Simulation summary

When Pd2 W3 (#139) is calculated with DFT-HSE06, the atomic volume is 15.2 Å³/atom.
We ran DFT (LDA) on Ge1 Mg3 O8 Sn4 (#6) (remark: doubtful: it includes the strain energy of another functional's geometry) and found that its ΔHf is -1.86 eV/atom.
We ran RS-DDH on Ca1 Nb1 O6 Ra1 Sc1 (#216) and found that its computed minimum vertical band gap is 4.614 eV.
When F6 Ga1 Tl1 (#148) (+1.5% biaxial strain in the (0001) plane) is calculated with TASK, the computed E_gap is 4.55 eV.
When Cu2 Ta1 (#71) is calculated with DFT-r2SCAN, the min. optical phonon freq. at Γ (imag. as negative) is 115.0 cm-1.
We ran DFT-PBEsol on ordered Si₀.₂Ge₀.₈ (#166) (-1% biaxial strain in the (11-20) plane) and found that its computed E_gap is 0.15 eV. When unstrained Si0.2Ge0.8 (alloy, Fd-3m) is measured, the band gap is 0.86 eV (single crystal).
When F6 Mo1 Ra1 (#166) (-2% biaxial strain in the (11-20) plane) is calculated with DFT-r2SCAN, the maximum spin magnetic moment on a single atom is 1.699 μ_B and the ⟨σ∥⟩ (tension positive) is -2.545 GPa.
When Cu2 Ga1 Ni3 (#65) (+3% uniaxial strain along [001]) is calculated with DFT-r2SCAN, the near-Fermi-level density of states (DOS, window half-width ≈ 0.2 eV) is 0.562 states/eV per atom, the strain energy Es is 2.015 meV atom⁻¹ and the σ_uniaxial (tensile > 0) is 1.955 GPa.
When ordered La₂PtPdAs₁.₅P₀.₅ (#5) (+2% biaxial strain in the (001) plane, other dimensions held) is calculated with DFT-PBEsol, the ⟨σ∥⟩ (tension positive) is 5.601 GPa.
When Sr2Ti3O8 (C2/m) is calculated with DFT-PBEsol (remark: doubtful), the electron effective mass is 2.07 m_e.
When GeO2 (I41/amd) is calculated with PET-OMAD-S+D3(BJ) (machine-learned potential), the atomic volume is 10.4 Å³/atom. In experiments on GeO2 (P42/mnm), the volume is 9.21 Å³/atom (diffraction).
We ran SevenNet-0 (machine-learned potential) on In1 Lu3 O6 (#148) and found that its ΔHf is -3.18 eV/atom.
When Ag1 In3 Ni8 (#187) is calculated with DFT-PBEsol, the lattice parameter along the a axis is 4.250 Å, the c lattice constant is 10.16 Å, the density is 9.637 g/cm3 and the mean NN distance is 2.473 Å.
We ran DFT-HSE06 on Hg6 S5 Se1 (#21) and found that its computed E_gap is 0.25 eV.
When Cu2 Ni1 O2 (#15) (spins parallel) is calculated with PBEsol+U, the net magnetization is 0.40 μB per atom.
When C₆H₄BrNO₃ (#14) (at 2 GPa) is calculated with r2SCAN+D3(BJ), the atomic volume is 10.5 Å³/atom. Experimentally, C6H4BrNO3 (P21/c) at ambient pressure has a volume of 12.58 Å³/atom (293 K, diffraction).
When Au3 In1 Ni1 (#107) (+2% biaxial strain in the (100) plane) is calculated with DFT-PBEsol, the atomic volume is 16.5 Å³/atom.
When CsCl-type InP is calculated with HSE12s (remark: doubtful: the k-mesh, or the interpolation on it, may be too coarse), the near-Fermi-level density of states (DOS, window half-width ≈ 0.2 eV) is 0.541 states/eV per atom.
We ran PBEsol+DMFT on MnCu4S5 (I-4) (-1% biaxial strain in the (001) plane) and found that its largest paramagnetic-state d-shell local moment at long times is 1.450 μ_B, its largest instantaneous d-electron local moment is 2.404 μ_B and its mass enhancement m*/m is 2.693.
We ran HSE06+BSE on Al1 Li1 O2 (#194) (at 4 GPa) and found that its lowest direct exciton binding energy is 0.618 eV, its lowest optically allowed excitonic transition energy is 5.237 eV and its refractive index n at 589 nm with electron-hole interaction is 1.775. In experiments on Al1 Li1 O2 (orthorhombic, Pna21) at ambient pressure, the refractive index is 1.604 (at 589 nm, least principal value).
We ran DFT-PBEsol on Nb5 P6 Ta1 (#38) (-1% biaxial strain in the (100) plane) and found that its atomic volume is 15.4 Å³/atom.
We ran optB88-vdW+SOC on Cd1 Co1 Ga2 Sr1 (#123) (on the lattice of SrCoZnGa2) and found that its computed E_gap is 0.00 eV.
When Nb2 Re1 S8 Zr1 (#156) (+6.75% shear strain between [1-100] and [11-20]) is calculated with DFT (LDA), the near-Fermi-level density of states (DOS, window half-width ≈ 0.4 eV) is 0.555 states/eV per atom.
We ran r2SCAN+D3(BJ) on CSe2 (Pnma) and found that its hole effective mass (harmonic mean over directions) is 1.145 m_e.